Computed values

- HgLi₂Se₄Si in I4̄2m, tetragonal: r2SCAN theoretical band gap 1.59 eV
- strontium aluminate (SrAl₂O₄) in P6₃, hexagonal: HSE06 theoretical band gap 5.83 eV [experimental value: SrAl2O4 (P21): optical gap 6.5 eV (onset of fundamental absorption in VUV spectra)]